Computed values

Ac3BC2N [Cmcm] was studied in DFT (r2SCAN), where its atomic volume equals 21.7 Å^3/atom.
Within DFT (r2SCAN), tetragonal ZrTaSi₂AsS [P4/nmm, tetragonal] is found to have an average surface energy of the equilibrium crystal shape of 0.74 J/m2, a Wulff area ratio A_{hkl}/A_total for the dominant form of 67 %, a Wulff shape flatness of 4.31, a Wulff shape elongation of 1, a sphericity (Wulff construction) of 0.66 and an energy of formation of a 5 nm nanocrystal of -0.804 eV per atom.
Within DFT (r2SCAN), rhombohedral Ir₃Se₆Br₂ [R-3, rhombohedral] is found to have a crystal density of 8.77 g/cm^3, an E_compound − E_competing phases of 267 meV atom⁻¹, a cohesion energy of 3.74 eV per atom and a density of states at the Fermi energy of 0.16 per eV per atom.
Within DFT (r2SCAN), tetragonal TiTa₄Si₂Sb [I4/mcm, tetragonal] is found to have an average vacancy-set energy of 1.86 eV.
Within r²SCAN+rVV10, interstitial Ag in Na3VSe4 [I-42d] is found to have a partial atomic volume of a single added Ag atom of 22.3 Å³ and a net cell magnetic moment change ΔM for one added Ag atom of 1 μ_B.
Within r²SCAN+rVV10, Ba2Ge3Si [P-3m1] is found to have a total magnetic moment per atom of 0.00 μB per atom.
hexagonal VRu₂Os₃ [P-62m, hexagonal] was studied in DFT (r2SCAN), where its elastic shear modulus equals 197 GPa and its modulus of elasticity in tension equals 498 GPa.
orthorhombic GaAl₃N₄ [Pmn2₁, orthorhombic] was studied in evGW0, where its calculated VBM–CBM gap equals 5.79 eV. In the lab, Al0.75Ga0.25N (alloy, wurtzite, P63mc) shows a band gap of 5.25 eV (film, 300 K, deep-UV photoluminescence).
orthorhombic AgCuVO₄ [Pnma, orthorhombic] was studied in DFT (r2SCAN), where its incompressibility equals 97 GPa.
Within r²SCAN+rVV10, rhombohedral Bi₂Sb₂S₃ [R-3m, rhombohedral] is found to have an incompressibility of 36 GPa.
orthorhombic NaLiGd₂Si₄N₈(110) surface [Pca2₁, orthorhombic] was studied in DFT (r2SCAN), where its surface energy γ equals 2.16 J/m2.
Within hybrid DFT (HSE06), tetragonal TiSn₂O₆ [P4₂/mnm, tetragonal] is found to have a calculated VBM–CBM gap of 3.58 eV.